DFT results

Pu3PbTl2O12 [No. 2] was studied in r2SCAN+U, where its electrons per atom (filled shells, Tl 6s) equals 1.8, its band centre from the valence band top (filled shells, Tl 6s) equals -2.77 eV, its electrons per atom (filled shells, Tl 6p) equals 0.4, its band centre from the valence band top (filled shells, Tl 6p) equals -2.92 eV, its electrons per atom (filled shells, Pb 6s) equals 1.8 and its band centre from the valence band top (filled shells, Pb 6s) equals -5.60 eV.
Within DFT-r2SCAN, Sn2AlZr6 [No. 189] is found to have a bulk modulus of 110 GPa.
Within DFT-r2SCAN, Mg9YLa2 [No. 166] is found to have a resistivity times mean free path along worst axis of 19.4 ×10⁻¹⁶ Ω m².
AcFe3B4O12 [No. 155] was studied in r2SCAN+U, where its nearest neighbours (B–O) equals 1.36 Å, its nearest neighbours (Fe–O) equals 1.95 Å and its nearest neighbours (Ac–O) equals 2.50 Å.
Within DFT-r2SCAN, WV4S8 [No. 194] is found to have a nearest neighbours (V–S) of 2.32 Å and a nearest neighbours (W–S) of 2.41 Å.
Within DFT-r2SCAN, SnZnPdRh [No. 216] is found to have a unscreened plasma energy of free electrons of 6.63 eV, a lowest plasmon of 13.07 eV, a plasmonic quality −ε1/ε2 at 633 nm of 0.20, a sunlight absorbed by an opaque piece of 39 %, a daylight through a 10 nm film of 44 % and a mean interband ε2 from 800 to 2500 nm of 9.7.
RbInCr2O8 [C2/m] was studied in r2SCAN shifted to the HSE06 gap, where its refractive index at 589 nm (nearly perpendicular to the bc plane) equals 1.96, its refractive index at 589 nm (along b) equals 1.99 and its refractive index at 589 nm (at 10° from c) equals 2.01.
Within DFT-r2SCAN, CaPd5Sn3 [Cmcm] is found to have a states at the Fermi level of 0.40 per eV per atom.
Within r2SCAN+rVV10, claudetite (arsenic(III) oxide) [No. 14] is found to have a bulk modulus of 22 GPa. Measurements on it find a bulk modulus of 21 GPa (synchrotron powder diffraction in helium to 30 GPa).
Within DFT-r2SCAN, Au3IrLa2Ge4 [No. 99] is found to have a bulk modulus of 115 GPa.
ScZr5Al3 [P63/mcm] was studied in DFT-r2SCAN, where its mean Bader basin volume (Sc) equals 13.5 Å³, its mean Bader basin volume (Zr) equals 19.4 Å³ and its mean Bader basin volume (Al) equals 25.1 Å³.
PdNiTi2 [No. 25] was studied in DFT-r2SCAN, where its energy of formation equals -0.4 eV/atom.
Zr5Sn3 [P63/mcm] was studied in DFT-r2SCAN, where its electrons per atom (filled shells, Zr 4d) equals 3.1, its band centre from the Fermi level (filled shells, Zr 4d) equals -1.71 eV, its electrons per atom (filled shells, Sn 5s) equals 1.3, its band centre from the Fermi level (filled shells, Sn 5s) equals -8.00 eV, its electrons per atom (filled shells, Sn 5p) equals 3.0 and its band centre from the Fermi level (filled shells, Sn 5p) equals -2.75 eV.
CaUAs2 [R-3m] was studied in r2SCAN+rVV10, where its bulk modulus equals 67 GPa.
Within DFT-r2SCAN, Pt6Co5Fe [No. 71] is found to have a sizes of spin moments (with spin-orbit coupling, Fe) of 3.37 μB, a sizes of spin moments (with spin-orbit coupling, Co) of 2.19 μB, a sizes of spin moments (with spin-orbit coupling, Pt) of 0.38 μB and a net spin moment (with spin-orbit coupling) of 15.85 μB per formula unit.
CdHgSr [No. 187] was studied in DFT-r2SCAN, where its states at the Fermi level per eV per atom of its element (Sr 4d) equals 0.86, its states at the Fermi level per eV per atom of its element (Hg 5d) equals 0.011 and its states at the Fermi level per eV per atom of its element (Cd 4d) equals 0.005.